DFT results

When ordered K₃OBr₀.₅I₀.₅ [P4/mmm, #123] is calculated with PBE+D3(BJ), the hole eff. mass (directional harmonic avg.) is 1.234 m_0.

We ran PBEsol on Cu2ZnSnS4 [I-4] (-1% biaxial strain in the (001) plane) and found that its lattice strain Δd/d_0 of the (001) planes is 1.281 %.

We ran SevenNet-l3i5 (machine-learned potential) on Ba₂BiNbO₆ [P4/mmm, #123] and found that its Voigt–Reuss–Hill shear modulus is 55.78 GPa, its isotropic Young's modulus in the Voigt–Reuss–Hill (VRH) scheme is 142.3 GPa, its stiffness matrix element C11 is 229.0 GPa, its stiffness matrix element C12 is 51.22 GPa, its stiffness matrix element C13 is 49.08 GPa and its stiffness matrix element C33 is 196.9 GPa.

When ordered Zr₀.₅Ti₀.₅N [R3̄m, #166] (+0.8% biaxial strain in the (0001) plane) is calculated with SevenNet-l3i5 (machine-learned potential), the mean atomic volume is 11.0 Å3/atom.

When ordered Cd₀.₈Mg₀.₂Se₀.₄Te₀.₆ [Imm2, #44] is calculated with PET-OMAD-S (machine-learned potential), the bulk modulus B_0 is 43 GPa.

When HgTe [P3₂21, #154] (+0.75% biaxial strain in the (0001) plane) is calculated with PBE+D3 (remark: without LO-TO splitting), the top zone-centre optical mode is 174 1/cm. Experimentally, HgTe (zinc blende, F-43m) has a highest zone-centre phonon of 116 cm⁻¹ (film, 1.5 K, resonant Raman scattering).

We ran revPBE on TaAl [P4/mmm, #123] (+1% uniaxial strain along [001]) (remark: doubtful) and found that its mean density of states in a window of roughly ±0.2 eV centred on E_F is 0.349 states/eV per atom.

We ran HSE06@PBE on LaBiLu₂O₆ [Pm, #6] and found that its theoretical band gap is 4.24 eV.

When BaAgAs [P63/mmc] (-1.5% uniaxial strain along [0001]) is calculated with TPSS, the mean atomic volume is 27.5 Å3/atom. Measurements on unstrained BaAgAs (P63/mmc) find a volume of 27.32 Å³/atom (diffraction).

We ran r2SCAN on ordered Sn₀.₂Si₀.₈C [I4̄m2, #119] (remark: doubtful: it includes the strain energy of another functional's geometry) and found that its ΔH_f is -0.07 eV/atom.

We ran PBE on ScAlO₃ [I4/mcm, #140] (remark: doubtful) and found that its hole eff. mass (directional harmonic avg.) is 1.110 m_0.

We ran PBE on MnFe₂Pd₉ [P4/mmm, #123] and found that its volumetric mass density is 10.49 g/cm3, its average nearest-neighbor distance is 2.737 Å, its length of lattice vector a is 3.900 Å, its c is 11.70 Å and its average distance from the Pd site to its 12 nearest neighbors is 2.758 Å.

When BaTiO₃ [Amm2, #38] (+1.5% uniaxial strain along [001]) is calculated with r2SCAN, the theoretical minimum direct band gap is 3.195 eV. As measured, unstrained BaTiO3 (tetragonal, P4mm) has a smallest direct gap of 3.13 eV (single crystal, 298 K, from k^2 extrapolation, optical absorption edge).

We ran PBEsol on CoPtGe₂Si₂ [R3̄m, #166] (on the lattice of CoNiGe2Si2) and found that its mean density of states in a window of roughly ±0.2 eV centred on E_F is 0.186 states/eV per atom.

We ran PBEsol on Ru₃Sb₄ [C2/m, #12] (+2.25% uniaxial strain along [010]) and found that its distance from antimony to the furthest atom in its first coordination sphere is 2.818 Å and its mean transverse strain ε_trans is -0.920 %.

When AlI₃O₉ [P6₃, #173] is calculated with PBE, the volumetric mass density is 4.752 g/cm3, the average nearest-neighbor distance is 1.881 Å, the length of lattice vector a is 9.105 Å, the c is 5.371 Å and the average distance from the Al site to its 6 nearest neighbors is 1.934 Å.

When hexagonal La2O3 [P-3m1] (+0.8% biaxial strain in the (0001) plane) is calculated with PBEsol, the electron band mass is 1.24 m_0.

We ran PET-OMat-S (machine-learned potential) on Al3GaN4 [Pm-3m] (at 12 GPa) and found that its lowest zone-centre optic mode frequency (negative when imaginary) is 222.0 1/cm.

When NaAlSi [P4/nmm, #129] (-0.5% biaxial strain in the (110) plane) is calculated with LDA, the theoretical band gap is 0.00 eV. Measurements on unstrained NaAlSi (P4/nmm) find a band gap of 0 eV (a metal, no gap).

We ran GW (G0W0 from PBE) on tausonite (SrTiO₃) and found that its theoretical band gap is 3.31 eV. Measurements on it find a band gap of 3.2 eV (bulk).

We ran PBEsol on In2GaSbAs2 [Imm2] and found that its mean atomic volume is 28.3 Å3/atom.

We ran r2SCAN on Cd2SSe [I212121] (-2% biaxial strain in the (001) plane) and found that its electron band mass is 0.12 m_0.

We ran PET-OMat-S (machine-learned potential) on VCo3N [Pm-3m] (+1.5% biaxial strain in the (001) plane, other dimensions held) and found that its ΔE vs. the undeformed cell is 7.626 meV atom⁻¹ and its mean in-plane normal stress in the tension-positive convention is 7.320 GPa.

We ran rev-vdW-DF2 on TiTaTe₄ [P3̄m1, #164] and found that its mean atomic volume is 26.6 Å3/atom.